Simulation summary

crystal	space group	method	ΔHf [eV/atom]	measured
cubic titanium(IV) sulfide	-	r²SCAN+D4	-1.50	TiS2 (P-3m1): formation enthalpy = -407 kJ/mol (powder, thermochemical tables of Kubaschewski et al.)
orthorhombic ScBO3 (scandium borate)	Cmc2_1, #36	DFT (r2SCAN)	-3.19	-
hexagonal MgZn2BN3	P6_3mc, #186	r²SCAN+rVV10	-0.63	-
orthorhombic RbNaTa2O6	Amm2, #38	DFT (r2SCAN)	-2.85	-